Calculated properties

Crystal	Symmetry	Case	Method	Remark	Result	measured
GaRbTe2	Ama2, no. 40	-	HSEsol	-	calculated Eg (direct) 2.077 eV; harmonic average of the effective mass of holes over crystal directions 0.759 m₀	-
Cd5PbS3Se3	P3m1, no. 156	fixed Cd5HgS3Se3 cell	HSE06@PBE	-	calculated Eg (direct) 1.968 eV	-
bismuthinite (Bi2S3)	Pnma	-	r2SCAN+D3(BJ)	-	calculated Eg (direct) 1.682 eV	Bi2S3 (Pnma): smallest direct gap = 1.7 eV (electrodeposited film)
ISbSe	Pnma, no. 62	-	HSE06@PBE	-	calculated Eg (direct) 2.056 eV	-
Ag2SSe3SiZn	Cm, no. 8	under biaxial strain of +2.4% in the (001) plane	GW (G0W0@r2SCAN)	-	calculated Eg (direct) 1.810 eV	-
AgF4Y	P4/mmm, no. 123	fixed AgSbF4 cell	RS-DDH	-	calculated Eg (direct) 6.635 eV; median energy of optical transitions 15.88 eV	-
GeI3	R-3, no. 148	at a pressure of 4 GPa	HSE06+D3	-	calculated Eg (direct) 2.612 eV	-
Ge2Li2Se3	C2/m, no. 12	-	HSE06 hybrid DFT	-	calculated Eg (direct) 1.517 eV	-
AsB4Ga2In2P7	P1, no. 1	P1 ordered phase, 25% dissimilar pairs	HSE06 hybrid DFT	-	calculated Eg (direct) 0.852 eV; energy difference ΔE with respect to the P1 arrangement having 32% dissimilar-atom pairs 23.64 meV per atom	-
Au2GeO4Sr	I222, no. 23	-	HSE06 hybrid DFT	-	calculated Eg (direct) 2.225 eV	-
AgC6F5	Cmcm, no. 63	+1.12% [001]/[100] shear strain	evGW@r2SCAN	-	calculated Eg (direct) 6.142 eV	-
La4Ti3O12	R-3	+5.4% shear strain between [11-20] and [1-100]	HSE06 hybrid DFT	-	calculated Eg (direct) 4.379 eV	unstrained La4Ti3O12 (R-3): band gap = 3.95 eV (powder, diffuse reflectance onset)
Mg3O8Si2Sn	C2/m, no. 12	-	GW (G0W0@HSE06)	-	calculated Eg (direct) 4.610 eV	-
Ca2O4SnZn	P2/m, no. 10	at a pressure of 16 GPa	HSE06 hybrid DFT	-	calculated Eg (direct) 1.930 eV; median energy of optical transitions 7.118 eV	-
FeP4Ru	P2/m, no. 10	under biaxial strain of -1% in the (001) plane	B1WC	doubtful: the k-points may have missed a band edge, or a crossing of bands	calculated Eg (direct) 1.978 eV	-
S10SnTi4	C2/m, no. 12	under biaxial strain of +3.6% in the (001) plane	B3LYP	-	calculated Eg (direct) 1.504 eV	-
Al2BaHf2O8	P-3, no. 147	-	GW (G0W0@PBEsol)	-	calculated Eg (direct) 6.299 eV	-
Al2B2N3As	Imm2	-	r2SCAN+rVV10	-	calculated Eg (direct) 1.647 eV	-
Cu5O4PTe	P4/nmm, no. 129	-	HSE06 hybrid DFT	-	calculated Eg (direct) 1.998 eV	-
C18H16N2S4	P-1	-	DD-RSH-CAM	-	calculated Eg (direct) 2.511 eV	-
C9Fe3O9Te2	P-1, no. 2	at a pressure of 0.5 GPa	rVV10	-	calculated Eg (direct) 1.737 eV	-
AlAs2Ga3PSb	P1, no. 1	-	HSE12s	-	calculated Eg (direct) 1.452 eV	-
Cl6Mo	P-31m, no. 162	at a pressure of 0.5 GPa	rev-vdW-DF2	-	calculated Eg (direct) 0.864 eV	-
N2TiZn	P3m1, no. 156	-	DD-r2SCANH	-	calculated Eg (direct) 2.246 eV	-
C2N2SnTe2	P-1, no. 2	-	HSE06 hybrid DFT	-	calculated Eg (direct) 2.421 eV	-
Lu2O2Se	P-3m1, no. 164	-	EV93	-	calculated Eg (direct) 2.827 eV	-
Hf2La2O9Si	C2/m, no. 12	-	DFT (PBEsol)	-	calculated Eg (direct) 4.088 eV	-
AgBaScSe3	P21/m, no. 11	under biaxial strain of -0.8% in the (001) plane	HSE06 hybrid DFT	-	calculated Eg (direct) 1.572 eV	-
Hg4P2BrCl	I-4	-	HSE12s	-	calculated Eg (direct) 1.656 eV	-
Ca3Cu2Mg2P4	P-3m1, no. 164	-	HSE06 hybrid DFT	-	calculated Eg (direct) 2.031 eV; median energy of optical transitions 4.536 eV	-
Al4SSe4Te	Pmm2, no. 25	under biaxial strain of +3% in the (100) plane	GW (G0W0@r2SCAN)	-	calculated Eg (direct) 3.825 eV	-
AlAsGa4P4	Imm2, no. 44	+6.75% [100]/[010] shear strain	HSE06 hybrid DFT	-	calculated Eg (direct) 2.043 eV; strain-induced change in total energy 11.40 meV per atom; shear stress 2.595 GPa	-